hexagonal indium(II) sulfide (InS) (space group P63/mmc), nanosheet, 2 layers by GGA-PBEsol -> calculated Eg (direct) 1.415 eV [experimental value: bulk InS (Pnnm): smallest direct gap = 2.44 eV (single crystal, 300 K, optical measurements)]
orthorhombic Al2InSb3 (space group Imm2) by HSE06@PBE -> calculated Eg (direct) 1.444 eV
trigonal AlGaInP3 (space group P3m1), (11-20) face, 7.9 Å film by GGA-PBEsol -> calculated Eg (direct) 1.518 eV
ferroelectric LiTaO3 (space group R3c), (11-20) surface, 10.4 Å film by WC -> calculated Eg (direct) 3.454 eV [experimental value: bulk LiTaO3 (R3c): smallest direct gap = 4.9 eV (298 K)]
orthorhombic ordered Ge0.5Si0.5O2 (space group P21212), (010) face, 4.7 Å film by HSE -> calculated Eg (direct) 5.487 eV
A-type yttrium sesquioxide, (0001) face, 17.3 Å film by HSE06@PBE -> calculated Eg (direct) 5.961 eV [experimental value: bulk Y2O3 (Ia-3): band gap = 5.5 eV]
tetragonal zirconium(IV) oxide, (100) face, 5.4 Å film by HSE06@PBE -> calculated Eg (direct) 4.414 eV [experimental value: ZrO2 (tetragonal, P42/nmc): smallest direct gap = 5.87 eV (film, nanostructure, 5 nm layers in Al2O3 nanolaminate, Al2O3 absorption subtracted, optical transmission and reflection)]
cubic aluminium nitride (space group F-43m), (110) face, 7.7 Å film by GGA-PBE -> calculated Eg (direct) 2.632 eV [experimental value: AlN (F-43m): smallest direct gap = 5.93 eV (film, spectroscopic ellipsometry)]
monoclinic AsGa2InP2 (space group Cm) by HSE06@PBE -> calculated Eg (direct) 1.593 eV
Al2PAs (space group R3m), (11-20) surface, 11.8 Å film by PBE0@PBE -> calculated Eg (direct) 2.851 eV
SiO2, (001) film, about 9 Å thick by HSEsol -> calculated Eg (direct) 5.224 eV
trigonal ordered GaTe0.5Se0.5 (space group P-3m1), nanosheet, 2 layers by PBE0@PBE -> calculated Eg (direct) 2.405 eV [experimental value: GaTe0.5Se0.5 (alloy, monoclinic, C2/m): band gap = 1.8 eV (nanostructure, photoluminescence)]
tetragonal AgTe2Y (space group P-421m), (100) face, 17.3 Å film by GGA-PBE -> calculated Eg (direct) 0.673 eV
cubic zinc monosulfide, (110) face, 11.4 Å film by PBE0@PBE -> calculated Eg (direct) 4.324 eV [experimental value: bulk ZnS (sphalerite, F-43m): band gap = 3.7 eV (0 K)]
rhombohedral perovskite lanthanum aluminium oxide by HSE -> calculated Eg (direct) 5.377 eV [experimental value: band gap = 5.6 eV (perovskite)]
rhombohedral STeW (space group R3m) by HSE -> calculated Eg (direct) 2.139 eV